First-principles data

| Formula | Space group | Case | experiment | Theory | Remark | Result |
|---|---|---|---|---|---|---|
| orthorhombic LaTaN<sub>2</sub>O | Fmmm | under uniaxial strain of +2% in the [010] direction, other dimensions fixed | unstrained LaTaN2O (alloy, Imma): band gap = 2.0 eV (optical measurement) | HSE06@PBE | - | calculated smallest valence-to-conduction band gap at the same k-point 1.840 eV |
| trigonal CuCl<sub>2</sub> | P-3m1 | - | CuCl2 (monoclinic layered, C2/m): ordered moment = 0.5 μB (for Cu, 2 K, neutron powder diffraction) | r2SCAN+D3(BJ) | - | D(E) averaged from about 0.2 eV below to about 0.2 eV above E<sub>F</sub> 1.198 states/eV per atom; Fermi velocity averaged over the Fermi surface 1.268 10⁵ m/s; near-E<sub>F</sub> spin polarization -100 %; largest on-site spin moment 0.543 Bohr magnetons |
| ScNbInC | P63mc | - | - | SevenNet-0 (machine-learned potential) | - | ΔH<sub>f</sub> -0.6 eV atom⁻¹ |
| monoclinic BaPbSn<sub>2</sub>O<sub>6</sub> | Cm | - | - | r2SCAN | doubtful | harmonic mean of the directional hole effective masses 1.414 m_e |